Computed values

Stillinger-Weber (force field) predicts that trigonal ordered ZnS$_{0.8}$Te$_{0.2}$ (P3m1, No. 156) (-3% [1$\bar{1}$00] uniaxial strain) has a frequency of the lowest Γ-point optical mode (negative values denote imaginary frequencies) of 23.04 cm^-1.
r²SCAN predicts that hexagonal Ag$_{5}$Si (P$\bar{6}$2m, No. 189) has an average volume per atom of 17 Å³ per atom.
r2SCANh predicts that zincblende zinc monosulfide (F$\bar{4}$3m, No. 216) (uniaxial [001] strain of -3%, laterally clamped) has a calculated minimum vertical band gap of 3.459 eV. Experimentally, unstrained ZnS (zincblende, F-43m) has a band gap of 3.68 eV (300 K).
M08-SO predicts that BaAg2S2 (P-3m1) has a calculated bandgap energy of 3.7 eV.
PBEsol gives rhombohedral ordered Hg$_{0.2}$Zn$_{0.8}$Te (R3m, No. 160) (under 2 GPa) an average volume per atom of 28 Å³ per atom.
r²SCAN gives zincblende cadmium monosulfide (F$\bar{4}$3m, No. 216) ((110) biaxial strain, ε = -0.5%) (remark: without LO-TO splitting) an ω$_{max}$(Γ) of 232 cm^-1. When CdS (F-43m) is measured, the highest zone-centre phonon is 246 cm⁻¹ (film, 4.1 nm, 100 K, in situ resonant Raman).
HSE06+D3(BJ) predicts that Cu2Bi2O2SSe (P4mm) (-1.2% uniaxial strain along [001]) has a frequency of the lowest Γ-point optical mode (negative values denote imaginary frequencies) of 59.35 cm^-1.
r2SCAN+SOC predicts that InGa2SbAs4 (Pmm2) (on the lattice of InGa2AlAs4) has a calculated bandgap energy of 0.0 eV.
PBEsol gives Ti3Ru (Fm-3m) a C$_{44}$ of 45.92 GPa, an isotropic Poisson ratio (VRH) of 0.369, a longitudinal sound velocity v$_{l}$ (polycrystalline) of 5.833 km s⁻¹, a S-wave velocity of the polycrystalline material of 2.657 km s⁻¹ and a θ$_{D}$ from elastic constants of 361.7 K.
BEEF-vdW predicts that K2NiF4-type Ca2SiO4 (I4/mmm) has a calculated bandgap energy of 4.5 eV.
PET-MAD-S 1.6 (machine-learned potential) predicts that rhombohedral InAu$_{2}$Mg$_{4}$ (R$\bar{3}$m, No. 166) has a frequency of the lowest Γ-point optical mode (negative values denote imaginary frequencies) of 50.87 cm^-1.
PET-OMat-S (machine-learned potential) gives SrMg6In2 (P4/mmm) a frequency of the lowest Γ-point optical mode (negative values denote imaginary frequencies) of 60.49 cm^-1.
PET-MAD-S 1.6 (machine-learned potential) predicts that tetragonal Hf$_{2}$Ge (I4/mcm, No. 140) (+0.5% [110] uniaxial strain) has a strain energy per atom of 0.242 meV per atom and a uniaxial tensile stress (negative in compression) of 0.895 GPa.
WC predicts that BaSrFe2C6 (Fm-3m) (on the lattice of BaSrFe2O6) has a calculated bandgap energy of 0.0 eV.
HSE06 predicts that rhombohedral Hf$_{5}$GeN$_{8}$ (R$\bar{3}$m, No. 166) (remark: doubtful: it includes the strain energy of another functional's geometry) has a formation energy referenced to the Fd$\bar{3}$m phases of Ge$_{3}$N$_{4}$ and Hf$_{3}$N$_{4}$ of 111.5 meV per atom.
r2SCAN+rVV10 predicts that tetragonal Ni$_{5}$SbTe$_{2}$ (I4/mmm, No. 139) (under 2 GPa) has a N(E) within ~0.2 eV of E$_{F}$ of 0.661 states/eV per atom.